## wolframite-type MnWO4
LDA results
remark: the highest polar mode's
frequency of the q = 0 transverse optical mode: 768 cm-1

## diaspore (AlO(OH))
MS2 results
cell parameter a: 9.414 Å
unit-cell edge length b: 2.842 Å
cell length c: 4.427 Å
observed: a = 9.425 Å (Pbnm b is Pnma a, on the paper's own axes)

## GdPd3 (Pm-3m)
revPBE+D3 results
ΔH_f: -0.9 eV per atom
observed: formation enthalpy = -319 kJ/mol (powder, direct synthesis calorimetry)

## Tl4Ta2S11 (P-1), on the r2SCAN+rVV10 structure
mTASK results
computed electronic band gap: 2.1 eV

## P-phase NaNbO3 (Pbcm)
rVV10 results
cell parameter a: 5.546 Å
unit-cell edge length b: 5.624 Å
cell length c: 15.620 Å
observed: a = 3.915 Å (perovskite, on the paper's own axes)

## AlB2-type MnB2
GGA-PBEsol results
volume: 7 A^3/atom
observed: volume = 7.92 Å³/atom (diffraction)

## cubic Mg2Ge
OFR2 results
volume: 21 A^3/atom

## zincblende CuCl
r2SCAN+rVV10 results
G_iso: 7.83 GPa
polycrystalline Young's modulus E: 22.5 GPa
aggregate Poisson's ratio: 0.438
elastic modulus C11: 67.1 GPa
elastic modulus C12: 58.0 GPa
elastic modulus C13: 58.0 GPa
observed: shear modulus = 8.9 GPa, Young's modulus = 24.8 GPa, Poisson's ratio = 0.396 (zincblende, Hill average from single-crystal stiffnesses, ultrasonic pulse), C11 = 47 GPa (sphalerite, 300 K), C12 = 36.2 GPa (sphalerite, 300 K)

## Cs3Nb2AsSe11 (Cc)
BLYP results
cell parameter a: 16.297 Å
unit-cell edge length b: 15.073 Å
cell length c: 10.853 Å
β: 96.25 °

## LaNiC2 (Amm2)
vdW-DF2 results
cell parameter a: 4.091 Å
unit-cell edge length b: 4.643 Å
cell length c: 6.381 Å
observed: a = 3.957, b = 4.561, c = 6.199 Å (orthorhombic CeNiC2 type, 300 K, neutron powder diffraction, on the paper's own axes)

## scheelite-type PbWO4 (I41/a)
HSE results
bulk modulus B: 70 GPa
observed: bulk modulus = 66 GPa (powder, equation of state fitted to measured pressure-volume data)

## halite (NaCl)
r2SCAN0 results
computed electronic band gap: 7.8 eV
observed: band gap = 8.75 eV (at an uncertain temperature)